Computed values

ScLaS3 (Pnma)
functional: HSE
net magnetization: 0.0 μ_B/atom

ThB4 (P4/mbm)
functional: r2SCAN+rVV10
net magnetization: 0.0 μ_B/atom

T2-Mo5SiB2
functional: r²SCAN
net magnetization: 0.0 μ_B/atom

SnIn14MgO24 (P-1)
functional: r²SCAN
net magnetization: 0.0 μ_B/atom

Ni4Co4Fe (I4/mmm)
functional: r²SCAN
net magnetization: 1.5 μ_B/atom

CdBa2Te3 (Pnma)
functional: r2SCAN+rVV10
net magnetization: 0.0 μ_B/atom

Y2NiGaGe5 (Amm2)
functional: r²SCAN
net magnetization: 0.0 μ_B/atom

Ag2HgGeS4 (Pc)
functional: r2SCAN+rVV10
net magnetization: 0.0 μ_B/atom

In7ScCu8Se8S8 (C2)
functional: r2SCANh
net magnetization: 0.0 μ_B/atom

TiLaSbO6 (P312)
functional: r²SCAN
net magnetization: 0.0 μ_B/atom

HgCu2Se3 (Cc)
functional: r2SCAN+rVV10
net magnetization: 0.0 μ_B/atom

CrSCl (Pmmn)
functional: r2SCAN+rVV10
remark: the magnetic order is undecided
net magnetization: 1.0 μ_B/atom

spinel MgY2Te4
functional: r2SCAN+rVV10
net magnetization: 0.0 μ_B/atom

MgZn4O5 (I4/m)
functional: r2SCAN+rVV10
net magnetization: 0.0 μ_B/atom

CsFeAs (P4/nmm)
functional: r2SCAN+rVV10
net magnetization: 0.0 μ_B/atom

Li2CuO2 (Immm)
functional: r2SCAN+U
net magnetization: 0.0 μ_B/atom
experiment: saturation moment per atom 0.198 μB (single crystal, in a saturating field, 1.45 K, pulsed-field magnetization to 60 T)